With GGA-PBEsol, we obtain for tetragonal VCoGe (No. 129) a mean atomic volume of 14.1 Å3/atom.
Calculations on rhombohedral CoGeO₃ (No. 155) (ferromagnetically ordered) with rSCAN yield a net magnetization of 0.60 μ_B/atom.
Calculations on Ba2LuBiO6 (C2/m) with DFT-LDA (remark: doubtful: it includes the strain energy of another functional's geometry) yield an energy per atom referenced to the R3̄ structure of 0.01 meV atom⁻¹.
With HSE12, we obtain for ZnS (P63/mmc) a calculated lowest direct band-gap energy E_dir of 3.406 eV and a median of the optical transition energies of 7.758 eV. Experimentally, ZnS (zincblende, F-43m) has a band gap of 3.7 eV (300 K).
Calculations on orthorhombic Bi₂WO₆ (No. 41) (+2% biaxial (100) strain at constant perpendicular cell length) with GLLB-SC yield a calculated lowest direct band-gap energy E_dir of 4.086 eV.
With LDA (VWN), we obtain for cubic TbPtAs (No. 216) a calculated VBM–CBM gap of 0.00 eV.
Calculations on B2 WMo ((001) biaxial strain, ε = +2%) with DFT-LDA yield a N(E) within ~0.2 eV of EF of 0.550 states/eV per atom, an average band velocity magnitude at EF of 6.323 10⁵ m/s, an E(ε) − E(0) of 20.51 meV atom⁻¹ and a direction-averaged in-plane stress σip (positive for tension) of 11.44 GPa.
Calculations on L10 FePd (No. 123) with GGA-PBEsol yield a formation energy of -0.05 eV atom⁻¹.
With HSE, we obtain for rhombohedral perovskite KNbO₃ ((112̄0) biaxial strain, ε = -4.5%) a mean atomic volume of 12.2 Å3/atom. As measured, unstrained KNbO3 (P4mm) has a volume of 12.98 Å³/atom (diffraction).
Calculations on rhombohedral SrPdBr₆ (No. 148) (-1% [11̄00] uniaxial strain) with HSE yield a calculated lowest direct band-gap energy E_dir of 1.927 eV.
Calculations on rhombohedral Ca₂Au₃Ga (No. 166) with DFT-LDA yield a N(E) within ~0.2 eV of EF of 0.487 states/eV per atom.
Calculations on rhombohedral Sc₂NiVO₆ (No. 146) with GGA-PBEsol yield a net magnetization of 0.10 μ_B/atom.
With SevenNet-l3i5 (machine-learned potential), we obtain for alpha-Bi₂O₃ (No. 14) ((001) biaxial strain, ε = +1.5%) an E(ε) − E(0) of 1.968 meV atom⁻¹ and a direction-averaged in-plane stress σip (positive for tension) of 1.174 GPa.
Calculations on A15 V₃Sn (-1.5% biaxial (111) strain at constant perpendicular cell length) with HSE12s yield a calculated VBM–CBM gap of 0.00 eV. In the lab, unstrained V3Sn (A15, Pm-3n) shows a band gap of 0 eV (a metal, no gap).
Calculations on TiSTe (P3m1) with DFT-LDA yield a N(E) within ~0.2 eV of EF of 0.456 states/eV per atom.
With vdW-DF2, we obtain for hcp Lu (-0.75% [112̄0] uniaxial strain) (remark: without LO-TO splitting) a top zone-centre optical mode of 116 cm-1.
Calculations on orthorhombic Ge₂Si₂C (No. 44) (-3.6% biaxial (100) strain at constant perpendicular cell length) with PET-OMat-S (machine-learned potential) yield an E(ε) − E(0) of 35.77 meV atom⁻¹ and a direction-averaged in-plane stress σip (positive for tension) of -9.844 GPa.
With HSE, we obtain for hexagonal LaCdGa (No. 194) a calculated VBM–CBM gap of 0.00 eV.
With WC, we obtain for rhombohedral CdSn₃S₃Se (No. 160) (remark: doubtful: it includes the strain energy of another functional's geometry) a formation energy of -0.54 eV atom⁻¹.
Calculations on trigonal BaZrPd₂Sb₂ (No. 164) ((0001) biaxial strain, ε = -1.5%) with r²SCAN yield a cell length a of 4.512 Å, a c lattice constant of 8.358 Å, a density of 7.717 g cm⁻³, a mean nearest-neighbor separation of 2.852 Å, a minimum distance from Sb to its nearest neighbors of 2.689 Å and a first-shell Sb bond distance (max.) of 3.494 Å.
Calculations on tetragonal Ca₂BiI (No. 123) with r²SCAN (remark: without LO-TO splitting) yield a top zone-centre optical mode of 178 cm-1.
Calculations on Ca3BeN2O (P4/mmm) with GGA-PBEsol (remark: without LO-TO splitting) yield a top zone-centre optical mode of 1227 cm-1.
Calculations on Sr2CuPd3P4 (P-4m2) (-3% biaxial strain in the (001) plane) with DFT-LDA (remark: doubtful) yield a N(E) within ~0.2 eV of EF of 0.320 states/eV per atom.
Calculations on Ag3Sn (P63/mmc) (+1.6% biaxial strain in the (10-10) plane) with r²SCAN yield a c lattice constant of 4.861 Å, a density of 9.612 g cm⁻³, a mean nearest-neighbor separation of 2.949 Å, a minimum distance from Sn to its nearest neighbors of 2.987 Å, a first-shell Sn bond distance (max.) of 3.067 Å and an εzz (z normal to the (101̄0) plane) of -1.943 %. In the lab, unstrained Ag3Sn (Pmmn) shows a density of 9.83 g/cm³ (aged filings).
With r²SCAN, we obtain for rhombohedral SrMg₂Sb₂O₈ (No. 148) ((0001) biaxial strain, ε = +1.5%) a mean atomic volume of 13.5 Å3/atom.
Calculations on tetragonal CaCo₂Sn₂ (No. 139) with HISS yield a mean atomic volume of 19.5 Å3/atom.
With r²SCAN, we obtain for FeCo7 (P4/mmm) a density of 8.892 g cm⁻³, a mean nearest-neighbor separation of 2.472 Å, a cell length a of 4.976 Å, a c lattice constant of 3.533 Å and a minimum Co–neighbor distance d_min of 2.459 Å.
With HSE, we obtain for cubic Lu₃TiO (No. 221) a calculated VBM–CBM gap of 0.00 eV.
With r²SCAN, we obtain for monoclinic Co₂AgNi₅ (No. 3) ((001) biaxial strain, ε = +1.5%) a N(E) within ~0.2 eV of EF of 0.969 states/eV per atom, a DOS spin polarization near EF of -71.32 %, a maximum spin magnetic moment on a single atom of 2.020 Bohr magnetons, an E(ε) − E(0) of 5.709 meV atom⁻¹ and a direction-averaged in-plane stress σip (positive for tension) of 5.345 GPa.
With MACE-MPA-0 (machine-learned potential), we obtain for UAu2Sn (R-3m) a formation energy of -0.22 eV atom⁻¹.
Calculations on trigonal SnSi₅ (No. 164) with WC yield a calculated VBM–CBM gap of 0.00 eV.
With MACE-MPA-0 (machine-learned potential), we obtain for tetragonal MnRu₅Al₄ (No. 123) a Hill shear modulus of 128.4 GPa, a polycrystalline Young's modulus (Hill) of 320.2 GPa, a c11 of 374.6 GPa, a c12 of 121.6 GPa, a c13 of 129.5 GPa and a c33 of 389.5 GPa.